Computed values

HSE12 predicts that the neutral V$_{\mathrm{Zr}}$ defect (next to 4 S and 2 Se) in a sheet of Zr$_3$S$_2$Se$_3$Te (27-atom simulation cell) has a calculated widest gap near the Fermi level of 1.755 eV and a calculated gap between filled and empty levels of 1.755 eV.
r2SCAN+SOC gives the Ba$_{\mathrm{Sr}}$ defect in SrY$_2$Al$_9$ (No. 166) (substitution level 1/4) a substitution energy of 0.11 eV.
r2SCAN+rVV10 gives the Pb$_{\mathrm{Tl}}$ defect (site 1 of 2) in FrTl$_3$I$_4$ (No. 65) (substitution level 1/12) (remark: doubtful: it includes the strain energy of another functional's geometry) a substitution energy of 1.57 eV.
HSE12s gives a (100)-oriented surface of B19 TiPd (9.1 Å slab) (remark: doubtful: it includes the strain energy of another functional's geometry) a surface energy of 1.83 J/m2.
HSE06 predicts that a (10-10)-oriented slab of Ti$_4$Nb$_3$Pt$_2$ (about 8 Å thick, orientation given in the ordered crystal's axes, with gold in place of the outermost platinum) has a calculated band gap of 0.00 eV.
PBEsol gives Mn$_2$Ge (No. 189) a volume of 13.2 Å³/atom.
r²SCAN gives TaNb$_2$VN$_4$ (No. 156) a bulk modulus of 338 GPa.
r²SCAN predicts that a (010)-oriented surface of NbTi$_5$C$_6$ (No. 12) (4.6 Å slab) has a mean distance to the nearest neighbour of 2.131 Å, a distance between the film's outermost nuclei of 3.086 Å and a shortest distance between two atoms of 2.090 Å.
GAM predicts that a (100)-oriented surface of CsTiSeS$_2$ (No. 2) (5.4 Å slab) (remark: doubtful: it includes the strain energy of another functional's geometry) has a surface energy of 0.15 J/m2.
HSE06 predicts that a (010)-oriented surface of AgInTiS$_3$ (No. 63) (22.7 Å slab) has a calculated smallest direct gap of 0.324 eV.
optB86b-vdW predicts that ZrTiMoCu (F-43m) has a density of states within about 0.4 eV of the Fermi level of 0.787 states/eV per atom.
HSE06 predicts that a two-dimensional structure of ZrF$_4$ has an ionization energy of 11.49 eV.
rMS-RPBEl gives the Sb$_{\mathrm{Bi}}$ defect (site 2 of 2) in LiIrBi$_2$O$_6$ (No. 146) (substitution level 1/6) (remark: doubtful: it includes the strain energy of another functional's geometry) a substitution energy of -0.17 eV.
HSEsol gives the neutral V$_{\mathrm{O}}$ defect (next to 6 Zn) in MgZn$_5$O$_6$ (No. 12) (36-atom simulation cell) a calculated widest gap near the Fermi level of 2.250 eV and a calculated gap between filled and empty levels of 2.250 eV.
rev-vdW-DF2 gives BeS (P-3m1) a bulk modulus of 43 GPa. As measured, BeS (F-43m) has a bulk modulus of 105 GPa.
r²SCAN gives As substituting for P (5-fold site) in MoP2 (Cmc21) (4.17% As) a lattice constant a of 3.166 Å, a lattice constant b of 11.22 Å, a lattice constant c of 5.018 Å, a mean distance from the doped site to its nearest neighbour of 2.239 Å and a change in volume per atom of 0.654 %.
r²SCAN predicts that a neutral Sr vacancy in SrPt2Cd4 (P42/mnm) (28-atom cell, from the pure elements) has a defect formation energy of 3.67 eV.
PET-OMat-S (machine-learned potential) predicts that Cu substituting for Ir in ZrIrRhIn (I-4m2) (1 in 8) has a substitution energy of 1.17 eV.
HSE06 gives the neutral V$_{\mathrm{S}}$ defect (next to 4 Zn) in Cd$_2$Zn$_4$S$_3$Te$_3$ (No. 156) (48-atom simulation cell) a calculated widest gap near the Fermi level of 1.040 eV and a calculated gap between filled and empty levels of 1.040 eV.
HISS predicts that the neutral V$_{\mathrm{O}}$ defect (site 5 of 7) in Mg$_2$Zn$_5$O$_7$ (No. 8) (28-atom simulation cell) has a calculated widest gap near the Fermi level of 3.199 eV and a calculated gap between filled and empty levels of 3.199 eV.
r²SCAN predicts that SrIrNiSb$_2$ (No. 129) has a volume of 21.7 Å³/atom.
PBEsol gives the neutral Vac$_{\mathrm{Cr}}$ defect in V$_6$CrGe (No. 200) (32-atom simulation cell) a density of states within about 0.4 eV of the Fermi level of 1.006 states/eV per atom.
EAM (force field) gives CoPt$_2$Cu (No. 123) an elastic constant C44 of 89.57 GPa, a Poisson's ratio (Hill average) of 0.372, a longitudinal speed of sound in a polycrystal of 4.211 km/s, a transverse speed of sound in a polycrystal of 1.898 km/s and an elastic Debye temperature of 272.1 K.
PBEsol gives a (10-10)-oriented surface of CoO (No. 186) (11.7 Å slab) (remark: not the ground state; doubtful) a surface energy of 0.19 J/m2.
N12 gives the Au$_{\mathrm{Ni}}$ defect in La$_2$Ni$_2$Ga (No. 127) (substitution level 1/12) a density of states within about 0.4 eV of the Fermi level of 0.742 states/eV per atom.
r²SCAN gives the neutral Cd$_{\mathrm{Sn}}$ defect (site 2 of 2) in CdSnSe$_2$ (No. 2) (24 atoms per supercell, pure elements as reference) a defect formation energy of -0.50 eV.
r²SCAN predicts that the In$_{\mathrm{Si}}$ defect (next to 3 Co and 1 Ni) in TaCoNiSi$_3$ (No. 160) (substitution level 1/12) has a substitution energy of 2.25 eV.
PBEsol predicts that the Cu$_{\mathrm{Hg}}$ defect in HgSe (No. 136) (substitution level 1/16) has a substitution energy of 0.63 eV.
AM05 gives TiNbCu (P4/nmm) a density of states within about 0.4 eV of the Fermi level of 0.844 states/eV per atom.
r²SCAN gives In3AlP4 (R-3m) a volume of 19.6 Å³/atom.
SOGGA11 predicts that the Mo$_{\mathrm{Pt}}$ defect in L10 CoPt (substitution level 1/16) (remark: doubtful) has a density of states within about 0.4 eV of the Fermi level of 1.317 states/eV per atom, a spin polarisation near the Fermi level of -52.48 %, a net spin moment of the cell of 31.37 μB and a largest spin moment on one atom of 1.838 μB.
SevenNet-0 (machine-learned potential) gives the Cd$_{\mathrm{Al}}$ defect (site 6 of 7) in InAl$_7$P$_2$As$_6$ (No. 6) (substitution level 1/14) a substitution energy of 0.94 eV.